First-principles data

1. cubic perovskite BaMoO3, +3% biaxial strain in the (110) plane: DFT-PBE V/N 14.0 Å^3/atom
2. B20 CoSi (space group P213): DFT-PBEsol V/N 10.5 Å^3/atom
3. Be2Ir4GaAl (space group R-3m), +0.8% biaxial strain in the (0001) plane: PET-OMat-S (machine-learned potential) V/N 12.7 Å^3/atom
4. Al1 In1 O6 Zn3 (space group R3m, #160), +0.75% uniaxial strain along [11-20]: DFT-PBE V/N 12.0 Å^3/atom
5. Cs2 Na2 O5 Sb2 (space group Cm, #8), +1% biaxial strain in the (010) plane: MACE-MPA-0 (machine-learned potential) V/N 26.1 Å^3/atom
6. W3Fe (space group R-3m): DFT (LDA) V/N 14.3 Å^3/atom
7. Hf4NbN5 (space group I4/mmm): PET-OMat-S (machine-learned potential) V/N 11.5 Å^3/atom
8. Ta2NbAl6 (space group C222): DFT-PBE V/N 16.9 Å^3/atom
9. AlB7N8 (space group Imm2), at 6 GPa: PBE+D3(BJ) V/N 8.4 Å^3/atom
10. 2H-NbS2 (space group P6_3/mmc, #194), at 0.5 GPa: rev-vdW-DF2 V/N 19.2 Å^3/atom
11. HfZrO4 (space group P21): DFT-PBEsol V/N 11.1 Å^3/atom
12. tetragonal PbTiO3 (space group P4mm), -1.6% uniaxial strain along [110]: PET-OMat-S+D3(BJ) (machine-learned potential) V/N 13.1 Å^3/atom; vs observed: unstrained PbTiO3 (P4mm): volume = 12.66 Å³/atom (90 K, diffraction)
13. As1 In6 Sb5 (space group P3m1, #156): PET-OMat-S (machine-learned potential) V/N 35.4 Å^3/atom
14. Cu2 Ir1 Ni2 (space group I4/mmm, #139): DFT-PBEsol V/N 11.6 Å^3/atom
15. I6 In1 Li2 Sc1 (space group Fm-3m, #225): PET-OMat-S (machine-learned potential) V/N 46.6 Å^3/atom
16. B1 In1 N1 Sb1 (space group R3m, #160), -0.75% uniaxial strain along [11-20]: DFT-PBEsol V/N 17.0 Å^3/atom